DFT results

- intermetallic CaSn [Cmcm]: DFT (PBE) unit cell dimension a 4.818 Å, unit-cell edge length b 11.62 Å, c lattice constant 4.397 Å, calculated density 4.286 g/cc, average nearest-neighbor distance ⟨dNN⟩ 3.111 Å, minimum distance between any two atoms 2.960 Å [experiment: a = 4.81, b = 11.54, c = 4.35 Å (base-centered orthorhombic Cmcm, single crystal, single-crystal X-ray diffraction, on the paper's own axes)]